First-principles data

PbGeC2 [No. 115] was studied in GW (G₀W₀@LDA), where its computed band gap equals 0.85 eV.
alpha-mercuric sulfide was studied in PBEsol, where its computed band gap equals 1.09 eV. Experiment gives it a band gap of 2.1 eV (cinnabar (alpha), direct).
Within GW (G₀W₀@PBE), cubic strontium titanium oxide (+2% [110] uniaxial strain, lateral dimensions fixed) is found to have a computed band gap of 3.23 eV. Measurements on unstrained SrTiO3 (perovskite, Pm-3m) find a band gap of 3.25 eV (ellipsometry).
SnGe3Se2S2 [Pm] was studied in GW (G₀W₀@PBE), where its computed band gap equals 1.04 eV.
A 2D sheet of GdLaBr6 was studied in HSE06, where its computed band gap equals 5.47 eV.
Within PBE0@PBE, hafnium zirconate [No. 7] is found to have a computed band gap of 6.65 eV.
Within PBEsol, SnTiC2 [No. 166] ((0001) biaxial strain, ε = -2.4%) is found to have a computed band gap of 0.00 eV.
NbBSn2 [R3m] was studied in PBEsol, where its computed band gap equals 0.00 eV.